monoclinic Sn2Si5 [C2/m] by HISS → calculated Eg 0.89 eV
orthorhombic ordered Si0.5Ge0.25Sn0.25 [Ama2] by GGA-PBEsol → calculated Eg 0.00 eV
cubic Cs2PoI6 [Fm-3m] by r²SCAN → calculated Eg 1.81 eV
orthorhombic InSnAuSe3 [Cmcm] by HISS+SOC → calculated Eg 1.13 eV
MgPt2Ga [P63/mmc] by r²SCAN → calculated Eg 0.00 eV
tetragonal Ga2MgSiN4 [I-42m], (100)-oriented surface, film thickness 9.1 Å by HSE06 → calculated Eg 0.99 eV
Cd3Hg2SeTe4 [R3m], (11-20) surface, 9.1 Å film by HSE06 → calculated Eg 1.74 eV
orthorhombic ordered Cs0.5K0.25Rb0.25Mg0.5Cd0.5Sb [Fmm2] by GGA-PBEsol → calculated Eg 0.27 eV
cubic AlIrNbLi [F-43m], (110)-oriented surface, film thickness 10.8 Å by HSE06 → calculated Eg 0.00 eV
Cu8Sn [I4/mmm], (001) surface, 7.4 Å film by HSE06 → calculated Eg 0.00 eV
BaCu2Se2 [Pnma], (001) surface, 16.0 Å film by HSE06 → calculated Eg 1.61 eV; vs expt.: bulk BaCu2Se2 (Pnma): band gap 1.63 eV (diffuse reflectance)
Ti4IrAu [P4/mmm], (110) surface, 8.6 Å film by GGA-PBEsol → calculated Eg 0.00 eV
Rh7V3, thin film exposing the (100) face, slab thickness ca. 13 Å, Miller indices {110} referred to the underlying cubic lattice by GGA-PBEsol → calculated Eg 0.00 eV
tetragonal RbBrF [I4/mmm] by LAK → calculated Eg 2.92 eV
tetragonal CoNb8 [I4/mmm], (100)-oriented surface, film thickness 14.4 Å by HSE06 → calculated Eg 0.00 eV
Mg4CuZn, (100) film, about 13 Å thick by HSE06 → calculated Eg 0.00 eV